Calculated properties

Task: estimate the DFT-PBE result for a (110) slab of chalcopyrite zinc tin phosphide (I-42d) (5.9 Å slab).
Answer: ionization energy 5.1 eV
Experimentally, ZnSnP2 (I-42d) has an ionisation energy of 5.2 eV.

Q: What does DFT-PBE give for a (010) slab of ordered Ba0.5Sr0.5Mg (Cm) (6.1 Å slab)?
A: The work function φ is 2.7 eV.

Task: estimate the DFT-PBEsol result for the (100) surface of LaCuOSe (P4/nmm) (4.0 Å film).
Answer: ionization energy 4.0 eV

Q: What does DFT-r2SCAN give for the (11-20) surface of Sn2GeSeTe2 (P3m1) (6.4 Å film)?
A: The E_vac − E_CBM is 4.2 eV.

Task: estimate the DFT-PBEsol result for Mg10CdPb (P-62m).
Answer: lowest zone-center optical phonon frequency (negative if imaginary) 50.85 1/cm

Q: What does DFT-HSE06 give for a (11-20) slab of Mg3STe2 (P-3m1) (4.0 Å slab)?
A: The E_vac − E_CBM is 3.1 eV.

Q: What does PW91 give for Si4GeC3 (P-43m) (remark: doubtful)?
A: The average DOS within approximately ±0.4 eV of the Fermi level is 0.117 states/eV per atom.

Task: estimate the DFT-PBEsol result for SrPbHfTiO6 (Pmmm).
Answer: calculated band gap E_g 2.2 eV

Q: What does DFT-PBEsol give for chalcopyrite AgGaS2 (I-42d) (remark: doubtful)?
A: The static k value is 10.
Experimentally, it has a static permittivity of 8.41 (average over crystal directions).

Q: What does DFT (LDA) give for Pb5S3Se2 (R-3m) (remark: doubtful: it includes the strain energy of another functional's geometry)?
A: The ΔE_f is -0.6 eV per atom.

Q: What does PBE+rVV10L give for tantalum pentoxide (Cm) (remark: doubtful: it includes the strain energy of another functional's geometry)?
A: The ΔE_f is -2.8 eV per atom.
When Ta2O5 (phase not stated) is measured, the formation enthalpy is -2047 kJ/mol, or -3.0308 eV/atom (298 K).

Task: estimate the vdW-DF-C09 result for a neutral O vacancy (site 3 of 8) in SiO2 (P1) (24-atom cell, O-rich) (remark: doubtful: it includes the strain energy of another functional's geometry).
Answer: E_f 5.3 eV